Calculated properties

crystal	symmetry	experimental value	functional	remark	formation energy from the elements [eV atom⁻¹]
monoclinic SrGe₄O₉	C2, no. 5	-	r2SCAN+rVV10	-	-2.14
orthorhombic KRbZnSe₂	Ima2, no. 46	-	N12	-	-0.93
CaZnSe2	R-3m	-	SevenNet-l3i5 (machine-learned potential)	-	-1.17
hexagonal ordered Zr₀.₅Ti₀.₅N	P6̄m2, no. 187	-	PET-OMAD-S (machine-learned potential)	-	-1.85
orthorhombic Ta₃VW₄	Cmmm, no. 65	-	optB88-vdW	doubtful: it includes the strain energy of another functional's geometry	-0.06
tetragonal TiIrNiGe	I4̄m2, no. 119	-	PET-OMat-S (machine-learned potential)	-	-0.57
MgZr2Rh	P4mm	-	LAK	doubtful: it includes the strain energy of another functional's geometry	-0.41
orthorhombic In₂Ga₄AlP₇	Imm2, no. 44	-	PBEsol	-	-0.36
triclinic ordered AgInSe₀.₅S₀.₅Te	P1, no. 1	-	r2SCAN	-	-0.46
tetragonal SrPd₂SiAs	I4mm, no. 107	-	optB88-vdW	-	-0.81
tetragonal Rb₂TeBr₅Cl	I4, no. 79	-	SevenNet-l3i5 (machine-learned potential)	-	-1.18
cubic CrCu₄In	F4̄3m, no. 216	-	PBEsol	-	0.13
rhombohedral Sr₂TlInCl₆	R3, no. 146	-	LDA	doubtful: it includes the strain energy of another functional's geometry	-1.94
tetragonal ordered In₀.₅Al₀.₅Si	P4/mmm, no. 123	-	rev-vdW-DF2	-	0.32
rhombohedral CaMgS₂	R3̄m, no. 166	-	HSE06	doubtful: it includes the strain energy of another functional's geometry	-1.90
tetragonal RbCaSb	P4/nmm, no. 129	-	PET-OMat-S+D3(BJ) (machine-learned potential)	-	-0.80
monoclinic ordered Ta₀.₇₅Nb₀.₂₅As₀.₂₅P₀.₇₅	Cm, no. 8	-	HSE06	-	-1.03
tetragonal ZnGaAlS₄	I4̄, no. 82	-	PBEsol+D3(BJ)	doubtful: it includes the strain energy of another functional's geometry	-0.95
Ta2W3Ni	R-3m	-	MACE-MPA-0 (machine-learned potential)	-	0.00
tetragonal TiTaCo₂Ge₂	P4mm, no. 99	-	r2SCAN	-	-0.44
tetragonal PtLi₂Cu₄	I4/mmm, no. 139	-	vdW-DF-cx	-	-0.01
MgHgTe2	P3m1	-	PBEsol	-	-0.47
Ti2N	P-31m	Ti2N (P42/mnm): formation enthalpy = -397.4 kJ/mol (handbook value quoted as experimental)	r2SCAN	-	-1.40
monoclinic Ba₂ZnIn₃	Cm, no. 8	-	HSE06	doubtful: it includes the strain energy of another functional's geometry	-0.49
trigonal Hf₃TaBi₂P₂	P3m1, no. 156	-	r2SCAN+SOC	-	-0.72
HfAuGa	P-6m2	-	SCAN+rVV10	doubtful: it relaxed to a cell whose proportions differ from the given one's by over 8%	-0.76
In3Al2P5	R3m	-	r2SCAN+D3(BJ)-ATM	doubtful: it includes the strain energy of another functional's geometry	-0.48
orthorhombic ordered Ba₀.₅Sr₀.₅CaZnTe₃	Amm2, no. 38	-	PET-OMAD-S (machine-learned potential)	-	-1.24
monoclinic N₂Se₃O₂	C2/c, no. 15	-	r2SCAN+D3(BJ)	-	0.25
orthorhombic ZnZr₃	Pmmn, no. 59	-	PBEsol	-	-0.10
IrSi2	Cmce	-	TM	-	-0.57
V2PdN	R-3m	-	RPA@r2SCAN	-	-0.72